Calculated properties

We ran DFT-LDA on CoAl2O4 (Fd-3m) (-3.6% uniaxial strain along [110], other dimensions held) (remark: doubtful) and found that its direction-averaged hole mass m_h (harmonic mean) is 3.733 mₑ.

We ran PBEsol+U on hexagonal InCuSe2 (P63/mmc, hexagonal) (remark: doubtful: the gap is so narrow that the bands may be inverted) and found that its electron effective mass is 0.11 mₑ. Experimentally, InCuSe2 (I-42d) has an electron mass of 0.09 m_e (approximate).

We ran DFT (r2SCAN) on Pt3Pd3Si2 (Pmmm) and found that its theoretical band gap is 0.00 eV.

We ran DFT (r2SCAN) on monoclinic Ti3Se4 (C2/m, monoclinic) (shear strain of +4.5% between the [001] and [010] directions) and found that its theoretical band gap is 0.00 eV. Measurements on unstrained Ti3Se4 (C2/m) find a band gap of 0 eV (metallic, no gap).

We ran DFT (PBE) on trigonal W3NbS7Se (P3m1, trigonal) (remark: doubtful: it includes the strain energy of another functional's geometry) and found that its heat of formation is -0.85 eV atom⁻¹.

We ran PET-MAD-S 1.6 (machine-learned potential) on tetragonal ZnSn2Pb3S6 (P4mm, tetragonal) and found that its lowest zone-center optical phonon frequency (negative if imaginary) is -156.0 cm^-1.

We ran HSE06@PBE on tetragonal SnZnPbSe4 (I-4, tetragonal) (+2% uniaxial deformation along [001]) and found that its theoretical minimum direct energy gap is 1.801 eV.

We ran PW91 on rhombohedral TaLi2AsO6 (R3, rhombohedral) (+2.4% biaxial strain parallel to (0001)) and found that its electron effective mass is 0.68 mₑ.